At the DFT (r2SCAN) level, Ba1 Cd2 P2 in P-3m1, #164 (remark: without LO-TO splitting) shows a highest Γ-point phonon frequency of 258 cm⁻¹. Experimentally, Ba1 Cd2 P2 (P-3m1) has a highest zone-centre phonon of 262 cm⁻¹ (powder, Raman).
At the DFT (PBEsol) level, Ti in Fm-3m shows a density of electronic states g(E) within roughly 0.2 eV on either side of the Fermi level of 1.653 states/eV per atom, an average electron speed at the Fermi level of 3.555 10⁵ m/s, a direction-averaged ωp of 6.034 eV, a direction-averaged ρλ of 5.258 10⁻¹⁶ Ω m² and a ΔE vs. HCP of 56.48 meV/atom. In the lab, Ti (P63/mmc) shows a plasma energy of 2.52 eV (Drude fit by eye to infrared optical constants).